DFT results

Task: estimate the SevenNet-l3i5 (machine-learned potential) result for ordered FeSe0.5Te0.5 in P-6m2, No. 187 (+3% uniaxial strain along [1-100], other dimensions held).
Answer: energy relative to the unstrained cell 8.347 meV/atom and uniaxial stress, positive in tension 5.185 GPa

Q: What does r2SCAN give for a 2D sheet of GeSb2Se4 (+2% uniaxial strain in its plane, at right angles to a shortest lattice vector, other dimensions held) (remark: doubtful)?
A: The electron affinity is 4.85 eV.

Q: What does PBE give for Ni2Cu3 intermetallic in R-3m, No. 166?
A: The net moment is 0.14 μB/atom.

Q: What does r2SCAN+D3(BJ) give for ordered GaTe0.25Se0.75 in P2/m, No. 10 (+1.5% biaxial strain in the (001) plane)?
A: The longest distance from Te to its first shell of neighbours is 2.650 Å and the strain normal to the (001) plane is -0.763 %.

Task: estimate the PBE result for the niobium oxide NbO2 in I41/amd, No. 141 (-1.5% biaxial strain in the (001) plane).
Answer: volume 11.8 Å³/atom
As measured, unstrained NbO2 (I41/a) has a volume of 11.69 Å³/atom (diffraction).

Task: estimate the PET-OMat-S (machine-learned potential) result for the potassium gadolinium iridium selenide KGdIr2Se6 in P4/mmm, No. 123.
Answer: volume 23.8 Å³/atom

Task: estimate the PBEsol result for the cesium lithium bismuth bromide Cs2LiBiBr6 in Fm-3m, No. 225.
Answer: calculated smallest direct gap 3.240 eV

Task: estimate the PBEsol result for the scandium gallium oxide Sc3GaO6 in R3, No. 146 (+3% biaxial strain in the (11-20) plane).
Answer: volume 11.5 Å³/atom

Q: What does PBE give for L11 PdPt (-3% biaxial strain in the (0001) plane)?
A: The volume is 15.0 Å³/atom.

Task: estimate the PBEsol result for SrCaZr2O6 in Fm-3m.
Answer: volume 13.9 Å³/atom

Q: What does PBEsol give for wurtzite AlN in P63mc (+1% uniaxial strain along [1-100])?
A: The static permittivity is 8.7.
When unstrained AlN (wurtzite, P63mc) is measured, the static permittivity is 9 (at 1 MHz).

Q: What does PBEsol give for the lead bismuth zirconium oxide PbBi2ZrO6 in R32, No. 155?
A: The volume is 16.3 Å³/atom.

Q: What does PBE give for Hg3SeTe2 in C222, No. 21 (on the lattice of Cd3SeTe2)?
A: The density of states within about 0.2 eV of the Fermi level is 0.039 states/eV per atom.

Task: estimate the PBE+D3 result for zinc-blende BrLi.
Answer: volume 24.3 Å³/atom
Experiment gives BrLi (Fm-3m) a volume of 20.81 Å³/atom (diffraction).

Task: estimate the LDA result for a sheet of SbI3.
Answer: ionization energy 6.16 eV

Task: estimate the RPBE result for AgRhPtBi intermetallic in F-43m, No. 216 (on the lattice of LiRhPtBi).
Answer: density of states within about 0.2 eV of the Fermi level 0.730 states/eV per atom and mean Fermi velocity 4.211 10⁵ m/s

Q: What does PBEsol give for the potassium lithium tin nitride KLiSnN2 in P-4m2, No. 115 (-1% biaxial strain in the (100) plane)?
A: The lowest optical phonon at the zone centre (negative if imaginary) is 91.90 cm⁻¹.

Q: What does PBE+D3(BJ) give for the lanthanum vanadium sulfide LaVS4 in P2/m, No. 10?
A: The energy of formation is -1.24 eV/atom.

Q: What does PBE give for W2CO in P-6m2?
A: The density of states within about 0.2 eV of the Fermi level is 0.507 states/eV per atom and the mean Fermi velocity is 5.316 10⁵ m/s.

Q: What does SevenNet-l3i5 (machine-learned potential) give for Ba2Si in Fm-3m (remark: without LO-TO splitting)?
A: The top optical phonon is 71 cm-1.

Q: What does GW (G₀W₀@PBE) give for alpha-MgCl2 in R-3m (+1.2% biaxial strain in the (0001) plane)?
A: The calculated band gap is 7.96 eV.
As measured, unstrained MgCl2 (R-3m) has a band gap of 9.2 eV.

Task: estimate the PET-OMat-S (machine-learned potential) result for FeAu7 in Fm-3m (remark: not the ground state).
Answer: volume 17.4 Å³/atom

Q: What does PBEsol give for Cl3PY2 in P4/mmm, No. 123?
A: The lattice constant a is 5.471 Å, the lattice constant c is 5.231 Å, the density is 3.342 g/cm³, the mean distance to the nearest neighbour is 2.655 Å, the shortest distance from Y to its first shell of neighbours is 2.615 Å and the longest distance from Y to its first shell of neighbours is 2.736 Å.

Q: What does PBEsol give for the cesium lutetium fluoride CsLuF4 in R-3m, No. 166?
A: The shear modulus (Hill average) is 27.08 GPa, the Young's modulus (Hill average) is 70.52 GPa, the elastic constant C11 is 92.84 GPa, the elastic constant C12 is 49.62 GPa, the elastic constant C13 is 35.12 GPa and the elastic constant C33 is 109.0 GPa.

Q: What does PBEsol give for ordered Sc0.5Al0.5N in R3m, No. 160 (remark: doubtful)?
A: The hole mass (harmonic mean over directions) is 2.224 m_e.

Q: What does PBE+D3(BJ) give for CaH2O2 in P-3m1 (remark: doubtful)?
A: The shortest distance from O to its first shell of neighbours is 0.973 Å and the longest distance from O to its first shell of neighbours is 0.973 Å.

Task: estimate the HSE06 result for a 2D sheet of zirconium sulfide ZrS2 (+1.5% uniaxial strain along a shortest lattice vector).
Answer: calculated smallest direct gap 2.421 eV

Task: estimate the PBEsol result for Ta3NbC4 in Cmmm (+2% biaxial strain in the (001) plane).
Answer: density of states within about 0.2 eV of the Fermi level 0.340 states/eV per atom, energy relative to the unstrained cell 17.31 meV/atom and mean in-plane stress, positive in tension 12.65 GPa

Q: What does PET-MAD-S 1.6 (machine-learned potential) give for the scandium aluminum gallium arsenide Sc2AlGaAs4 in P4/mmm, No. 123?
A: The shear modulus (Hill average) is 40.91 GPa, the Young's modulus (Hill average) is 105.2 GPa, the elastic constant C11 is 152.6 GPa, the elastic constant C12 is 55.92 GPa, the elastic constant C13 is 42.32 GPa and the elastic constant C33 is 150.4 GPa.

Q: What does mBJ give for theta-Al2O3 (+2% uniaxial strain along [001], other dimensions held)?
A: The calculated smallest direct gap is 6.637 eV.
As measured, unstrained Al2O3 (α, R-3c) has a band gap of 8.7 eV (single crystal).

Q: What does optB88-vdW give for the lanthanum iridium silicide LaIr3Si2 in P6/mmm, No. 191?
A: The density of states within about 0.2 eV of the Fermi level is 0.319 states/eV per atom.

Q: What does Tersoff (force field) give for wurtzite BeO (+0.5% biaxial strain in the (0001) plane)?
A: The energy relative to the unstrained cell is 0.624 meV/atom and the mean in-plane stress, positive in tension is 2.676 GPa.